We ran r2SCAN+rVV10 on CaC2 in P42/mnm and found that its minimum optical phonon frequency ω_min at the Γ point (imaginary modes negative) is -82.75 cm⁻¹.

We ran rev-vdW-DF2 on Ba2LaRuO6 in P-1, #2 (biaxially strained by +1% in the (100) plane, cell otherwise fixed) (remark: not the ground state) and found that its net spin moment is 0.30 μB/atom.

When LiLuZn in P-62m, #189 is calculated with HSE06, the electronic density of states near the Fermi level (within about 0.2 eV) is 0.569 states/eV per atom.

When ReRuRhGe in F-43m, #216 is calculated with vdW-DF2, the minimum optical phonon frequency ω_min at the Γ point (imaginary modes negative) is -127.0 cm⁻¹.

We ran HSE06 on SnSi3Ge6 in Cm, #8 (+2.25% [010]/[100] shear strain) and found that its calculated electronic band gap is 0.81 eV.

When K2CuIrH6 in P-3m1, #164 ((0001)-plane biaxial strain: +1%) is calculated with MACE-MPA-0+D3(BJ) (machine-learned potential), the minimum optical phonon frequency ω_min at the Γ point (imaginary modes negative) is -66.34 cm⁻¹.

We ran r²SCAN on Zn5SSe3Te in R3m, #160 and found that its lattice parameter a is 4.033 Å, its c is 49.40 Å, its mass density is 5.179 g/cm3 and its average nearest-neighbor distance is 2.437 Å.

We ran PBEsol on Ti3Ga5 in Pmmm and found that its Debye characteristic temperature from elastic data is 443.4 K.

When As2OSeS in P1, #1 is calculated with SevenNet-0+D3(BJ) (machine-learned potential), the formation energy per atom is -0.45 eV per atom.

When CrFeCoGe in F-43m, #216 is calculated with PBEsol (remark: doubtful), the minimum optical phonon frequency ω_min at the Γ point (imaginary modes negative) is 199.8 cm⁻¹.

When Ta3VCr8 in P-4m2, #115 is calculated with PET-OMat-S (machine-learned potential), the bulk modulus B is 236 GPa.

When Ca6PtAg in Amm2, #38 (under uniaxial strain of +2.25% in the [010] direction, other dimensions fixed) is calculated with PBEsol, the electronic density of states near the Fermi level (within about 0.2 eV) is 0.761 states/eV per atom, the ΔE vs. the undeformed cell is 2.076 meV/atom and the axial stress under uniaxial loading (tensile positive) is 0.974 GPa.

When Ti8Fe2ZnCd in I4/mmm, #139 (uniaxial [001] strain of +1.5%) is calculated with HISS, the volume is 15.6 A^3/atom.

We ran HSE12s on ZnCu2Cl4 in I-42m, #121 (P = 16 GPa) and found that its calculated electronic band gap is 3.83 eV.

When MoCo2 in Cmcm (at 5 GPa) is calculated with PBEsol+DMFT, the largest long-lived d-shell local moment in the paramagnetic state is 0.252 Bohr magnetons, the largest instantaneous d-shell moment m_inst is 1.756 Bohr magnetons and the mass enhancement factor is 1.474.

When AgCu3Ga2 in P3m1, #156 is calculated with PBEsol, the ρλ figure of merit for c-axis transport is 9.773 10⁻¹⁶ Ω m².

We ran PBEsol on HgGa4Sb4Te in R3m, #160 (uniaxial [11-20] strain of +1%) (remark: without LO-TO splitting) and found that its ω_max(Γ) is 215 cm⁻¹.

When Al5As2Sb3 in R3m, #160 is calculated with MACE-MPA-0 (machine-learned potential) (remark: without LO-TO splitting), the ω_max(Γ) is 327 cm⁻¹.

When B19 MoPt is calculated with PBEsol+DMFT, the largest long-lived d-shell local moment in the paramagnetic state is 0.046 Bohr magnetons, the largest instantaneous d-shell moment m_inst is 1.754 Bohr magnetons and the mass enhancement factor is 1.084.

When In3AlAs4 in P3m1, #156 (biaxially strained by +1.5% in the (0001) plane, cell otherwise fixed) is calculated with PBEsol, the minimum optical phonon frequency ω_min at the Γ point (imaginary modes negative) is 36.35 cm⁻¹.

Experimentally, unstrained Mg2SiO4 (Fd-3m) has a highest zone-centre phonon of 834 cm⁻¹ (Raman). We ran r²SCAN on magnesium orthosilicate in P-3m1, #164 (biaxially strained by +3% in the (0001) plane, cell otherwise fixed) (remark: without LO-TO splitting) and found that its ω_max(Γ) is 959 cm⁻¹.

We ran PET-OMAD-S (machine-learned potential) on InAl4P5 in I-4, #82 and found that its volume is 21.3 A^3/atom.

When CaMgYWO6 in Cm, #8 is calculated with PBEsol, the minimum optical phonon frequency ω_min at the Γ point (imaginary modes negative) is 114.7 cm⁻¹.

We ran WC on ScSbO4 in Cmmm, #65 ((010)-plane biaxial strain: -3%) and found that its volume is 11.2 A^3/atom.

We ran MS-B86bl on Ti4WCo5 in P4/mmm, #123 (remark: doubtful: it includes the strain energy of another functional's geometry) and found that its formation energy per atom is -0.31 eV per atom.

When B2NP in R3m (+3% biaxial strain in the (10-10) plane) is calculated with WC, the volume is 9.3 A^3/atom.

We ran HSE12 on Fe6CoNi2Si3 in Imm2, #44 and found that its electronic density of states near the Fermi level (within about 0.4 eV) is 0.251 states/eV per atom, its spin polarization P close to the Fermi level is -1.48 % and its largest single-site spin moment (m_max) is 3.214 Bohr magnetons.

When Ta2IrCo3 in R-3m, #166 is calculated with r²SCAN (remark: doubtful: the cells may be in different spin or electronic states, so their differences needn't come from the stated change), the formation energy per atom is -0.27 eV per atom.

We ran PET-OMat-S+D3(BJ) (machine-learned potential) on rutile germanium dioxide (+6.75% [001]/[110] shear strain) and found that its minimum optical phonon frequency ω_min at the Γ point (imaginary modes negative) is 109.2 cm⁻¹.

We ran PBEsol on Be4ZnCdSe6 in P1, #1 and found that its polycrystalline P-wave velocity is 4.970 km/s, its transverse elastic wave velocity in the polycrystal is 2.789 km/s and its Debye characteristic temperature from elastic data is 344.6 K.

We ran N12 on Au2Ga2P2SbAs in P2 and found that its volume is 22.6 A^3/atom.

We ran PBEsol on ZrCuIn2 in P4/mmm and found that its formation energy per atom is -0.25 eV per atom.